DFT results

| crystal | symmetry | system | method | driving force to decompose in water at pH 7 and 1.23 V [eV per atom] | share of its atoms other than O and H that dissolve or leave as gas at pH 7 and 1.23 V [%] | volume of the solids with oxygen that it turns into at pH 7 and 1.23 V, over its own |
|---|---|---|---|---|---|---|
| V₃Tc₂O₁₀ | P4₂/mnm | pH: 7 | a Pourbaix diagram (r2SCAN+U, with tabulated energies of ions and oxides) | 0.43 | 100 | 0.0 |
| TiW₂CoB₃ | Cmcm | pH: 7 | a Pourbaix diagram (r2SCAN, with tabulated energies of ions and oxides) | 6.33 | 71 | 0.9 |
| Ag₂₆W₇O₃₄ | P2 | pH: 7 | a Pourbaix diagram (r2SCAN, with tabulated energies of ions and oxides) | 0.15 | 100 | 0.0 |